crystal & space group & system & expt. & method & remark & result \\
\hline
Ta2W & P4/mmm & (110) surface, 4.6 Å film & - & PBE & - & WF 4.53 eV \\
Fe4CoPt5 & P4/mmm & (110)-oriented surface, slab thickness = 7.6 Å & - & PBEsol & - & magnetic moment per atom 1.58 Bohr magnetons per atom \\
perovskite YTiO3 & Pnma & (100)-oriented surface, slab thickness = 11.4 Å & - & PBEsol & - & WF 2.97 eV \\
Hf2Zr2C3 & R3m & - & - & PBE & doubtful: it includes the strain energy of another functional's geometry & formation energy -0.85 eV per atom \\
CdHgZn2S4 & P3m1 & (11-20) surface, 7.9 Å film & - & HSE06@PBE & - & E_vac − E_VBM 6.64 eV \\
NbMoAl6 & P4/mmm & Si substituting for Al (next to 8 Al and 4 Mo), 1 in 24 & - & PBE & - & energy of substitution 0.37 eV \\
ordered AlP0.25As0.75 & Pmm2 & neutral Al_P defect, -2.4% biaxial strain in the (001) plane, 32-atom supercell & - & LDA & - & highest spin moment of any atom 0.000 μ_B \\
RbNiCl3 & P63/mmc & - & a = 6.95, c = 5.9 Å (298 K) & PBE & - & unit cell dimension a 7.097 Å; c-axis lattice parameter 5.968 Å \\
Ru2CoNi & Pmmm & (110)-oriented surface, slab thickness = 6.3 Å & - & PBEsol & - & surface energy per unit area 2.45 J m-2 \\
HgSn3 & P63/mmc & (0001) surface, 8.2 Å film & - & PBEsol & - & WF 3.86 eV \\
alpha-Ge3N4 & - & neutral V_N defect (site 4 of 4), 28-site supercell, μ_Ge at the Ge-rich limit & - & PBEsol & - & formation energy 2.66 eV \\
CsKH2F4 & I422 & - & - & PBE & doubtful: it includes the strain energy of another functional's geometry & formation energy -2.25 eV per atom \\
ordered Sb2Se1.5Te1.5 & Pm & two-dimensional crystal, 1 layer thick & - & r2SCAN+D3(BJ) & - & formation energy -0.12 eV per atom \\
KO3Br & R3m & (11-20)-oriented surface, slab thickness = 14.8 Å & - & PBEsol+D3 & - & EA 2.49 eV \\
SbAs7S12 & Pm & - & - & LDA & doubtful: it includes the strain energy of another functional's geometry & enthalpy of mixing ΔH_mix from the Pnma end members Sb2S3 and As2S3 7.788 meV/atom \\
Ga4PAs2Sb & Pmm2 & - & - & PBEsol & - & speed of sound (shear waves, polycrystal) 2.837 km/s; elastic-constant Debye temperature T_D 328.0 K \\
pyrite-type OsS2 & Pa-3 & Cl_S defect, 1/32 substitution & - & PW91 & doubtful: the average over energy may be far from the value at the Fermi level itself, and can even change the other way & DOS near E_F (about ±0.4 eV) 0.056 states/eV per atom \\
rhombohedral graphite (C) & - & two-dimensional crystal, 3 monolayers & C (graphene, P63/mmc): work function = 4.6 eV (monolayer) & LDA & doubtful & WF 4.52 eV \\
LaCuSbO & P4/nmm & (100) surface, 8.2 Å film & - & PW91 & - & surface energy per unit area 0.73 J m-2 \\
SnGeSi4 & C222_1 & - & - & GLLB-SC & - & calculated band gap 0.79 eV \\
Ti5CN4 & R-3m & neutral N-on-C antisite, 40-atom cell, from the pure elements & - & PBEsol & - & formation energy -2.05 eV \\
CdZnSSe & P3m1 & (11-20)-oriented surface, slab thickness = 4.0 Å & - & HSE06@PBE & - & E_vac − E_VBM 6.79 eV \\
In4TeSSe2 & Cm & - & - & r2SCAN+rVV10 & - & calculated band gap 0.62 eV \\
Al2CS & R3m & (11-20)-oriented surface, slab thickness = 10.4 Å & - & r2SCAN+D3(BJ) & - & E_vac − E_VBM 4.90 eV \\
Pt3Ni4 & C2/m & - & - & PET-OMat-S (machine-learned potential) & - & formation energy -0.04 eV per atom \\
PtPdGeSi & Pmn2_1 & (100)-oriented surface, slab thickness = 3.6 Å & - & PBE & - & mean distance to the closest neighbouring atom 2.438 Å; slab thickness between the outermost nuclei 2.904 Å; separation of the closest pair of atoms 2.394 Å \\
BaSr3Zr4O12 & Pm & - & - & PBE & - & formation energy -3.31 eV per atom \\
GaAlPSb & R3m & neutral V_Ga defect, -2.25% biaxial strain in the (0001) plane of the ordered structure, 28-atom supercell & - & PBEsol & - & DOS near E_F (about ±0.4 eV) 0.234 states/eV per atom \\
HgZnSeTe & R3m & (11-20) surface, 8.6 Å film & - & HSEsol & - & calculated lowest direct bandgap 1.679 eV \\
ordered Hf0.5Zr0.5 & P-6m2 & (11-20)-oriented surface, slab thickness = 16.1 Å & - & PBE & - & DOS near E_F (about ±0.2 eV) 0.917 states/eV per atom \\
CdHgZn3S5 & R3m & - & - & PBEsol & - & hole conductivity effective mass (directional harmonic mean) 0.389 m₀; Voigt–Reuss–Hill shear modulus 23.63 GPa; Hill Young's modulus E_H 63.62 GPa; elastic constant C11 99.15 GPa; elastic constant C12 53.06 GPa \\
SnSi5GeC5 & Pm & - & - & LAK & doubtful: it includes the strain energy of another functional's geometry & formation energy 0.28 eV per atom \\